Simulation summary

* Fe3AlH (space group Pm-3m): DFT (r2SCAN) maximum local magnetic moment 2.36 μ_B, μ_0M 1.68 T, unsigned degree of spin polarisation at E_F 21 %, min(E_non-FM) − E_FM 116 meV per magnetic atom
* Er5Ir2O12 (space group C2/m): DFT (r2SCAN) (remark: 4f moments left out; the magnetic order is undecided) maximum local magnetic moment 0.65 μ_B, μ_0M 0.14 T, unsigned degree of spin polarisation at E_F 100 %, min(E_non-FM) − E_FM 1 meV per magnetic atom
* Ni2Ir (space group Cmcm): DFT (r2SCAN) maximum local magnetic moment 0.82 μ_B, μ_0M 0.66 T, unsigned degree of spin polarisation at E_F 40 %, min(E_non-FM) − E_FM 5 meV per magnetic atom
* Mn2CoAl (space group F-43m): DFT (r2SCAN) maximum local magnetic moment 3.38 μ_B, μ_0M 0.46 T, unsigned degree of spin polarisation at E_F 70 %, min(E_non-FM) − E_FM -111 meV per magnetic atom [observed: saturation moment per atom = 0.515 μB (polycrystal, 5 K, SQUID VSM magnetisation)]
* Al4V2O9 (space group P-3c1): r2SCAN+U maximum local magnetic moment 1.53 μ_B, μ_0M 0.00 T, min(E_non-FM) − E_FM -2 meV per magnetic atom
* Ca5Si2Bi (space group I4/mcm): DFT (r2SCAN) (remark: the magnetic order is undecided) maximum local magnetic moment 0.05 μ_B, μ_0M 0.05 T, unsigned degree of spin polarisation at E_F 23 %
* EuRuB4 (space group Pbam): DFT (r2SCAN) maximum local magnetic moment 6.38 μ_B, μ_0M 1.16 T, unsigned degree of spin polarisation at E_F 62 %, min(E_non-FM) − E_FM 13 meV per magnetic atom
* Ta6AgAu (space group Pm-3): DFT (r2SCAN) maximum local magnetic moment 0.06 μ_B, μ_0M 0.06 T, unsigned degree of spin polarisation at E_F 9 %
* Ba2Co(SO3)3 (space group P-1): r2SCAN+U maximum local magnetic moment 2.60 μ_B, μ_0M 0.00 T, min(E_non-FM) − E_FM -1 meV per magnetic atom
* Cs4PaO5 (space group I4): DFT (r2SCAN) (remark: the magnetic order is undecided) maximum local magnetic moment 0.18 μ_B, μ_0M 0.05 T, min(E_non-FM) − E_FM 0.0 meV per magnetic atom
* Mn3AlC (space group Pm-3m): DFT (PBEsol) maximum local magnetic moment 1.09 μ_B, μ_0M 0.81 T, unsigned degree of spin polarisation at E_F 37 %, min(E_non-FM) − E_FM 23 meV per magnetic atom [observed: ordered moment = 1.25 μB (perovskite type, for Mn), saturation moment per atom = 0.756 μB]
* ErFe6Sn4Ge2 (space group P6/mmm): DFT (r2SCAN) (remark: 4f moments left out) maximum local magnetic moment 2.71 μ_B, μ_0M 0.00 T, unsigned degree of spin polarisation at E_F 0.00 %, min(E_non-FM) − E_FM -17 meV per magnetic atom
* Ni5O6 (space group C2/m): r2SCAN+U (remark: the magnetic order is undecided) maximum local magnetic moment 1.66 μ_B, μ_0M 0.22 T, min(E_non-FM) − E_FM -46 meV per magnetic atom
* MgCoO2 (space group P4/mmm): r2SCAN+U maximum local magnetic moment 2.57 μ_B, μ_0M 0.00 T, min(E_non-FM) − E_FM -89 meV per magnetic atom
* BaCuO2 (space group P4/mmm): DFT (r2SCAN) maximum local magnetic moment 0.44 μ_B, μ_0M 0.00 T, unsigned degree of spin polarisation at E_F 0.00 %, min(E_non-FM) − E_FM -20 meV per magnetic atom
* LaNi4As2 (space group P42/mnm): DFT (r2SCAN) (remark: the magnetic order is undecided) maximum local magnetic moment 0.14 μ_B, μ_0M 0.06 T, unsigned degree of spin polarisation at E_F 7 %, min(E_non-FM) − E_FM 1 meV per magnetic atom